SnSi4C5 [I-4m2]; DFT-PBEsol; calculated E$_{g}$: 1.04 eV
Ga$_{2}$SeS, free-standing 2D crystal, biaxial in-plane strain ε = -1%; RPBE; strain-induced change in total energy: 1.080 meV per atom; mean in-plane stress (σ$_{xx}$ + σ$_{yy}$)/2 (negative in compression): -0.843 N/m
orthorhombic Pb$_{2}$HfSnO$_{6}$ [Amm2]; DFT-PBEsol; ρ: 9.673 g/cm^3; avg. NN distance r$_{NN}$: 2.134 Å
cubic NbN [Fm$\bar{3}$m]; PET-OMAD-S (machine-learned potential); Hill shear modulus: 167.1 GPa; isotropic Young's modulus in the Voigt–Reuss–Hill (VRH) scheme: 432.8 GPa; c$_{11}$: 687.0 GPa; c$_{12}$: 184.2 GPa; c$_{44}$: 126.4 GPa; Poisson's ratio (Hill): 0.295 [experiment: shear modulus 165 GPa (Voigt average of elastic constants measured by neutron scattering), Young's modulus 400 GPa (sound velocity), C11 608 GPa (295 K, neutron scattering), C12 134 GPa (295 K, neutron scattering), C44 117 GPa (295 K, neutron scattering), Poisson's ratio 0.26 (sound velocity)]